Computed values

In experiments on unstrained SrCl2 (Fm-3m), the band gap is 7.5 eV (Cl K and L2). GW (G0W0 from LDA) gives fluorite-type strontium dichloride (-2.4% (111) biaxial strain) a theoretical min. direct gap of 7.924 eV.

r2SCAN+D3(BJ) gives Ba3La3YO9 (R3) (remark: doubtful: it includes the strain energy of another functional's geometry) a ΔE$_{f}$ of -3.36 eV atom⁻¹.

HSE06 hybrid DFT predicts that ordered Mg$_{0.5}$Zn$_{0.5}$Se$_{0.25}$Te$_{0.75}$ (P-4m2, no. 115) (keeping the Cd$_{2}$Zn$_{2}$SeTe$_{3}$ lattice) has a theoretical band-gap energy of 2.44 eV.

DFT (PBEsol) gives Zn2CoSn (P63/mmc) a mean atomic volume of 15.3 A^3/atom.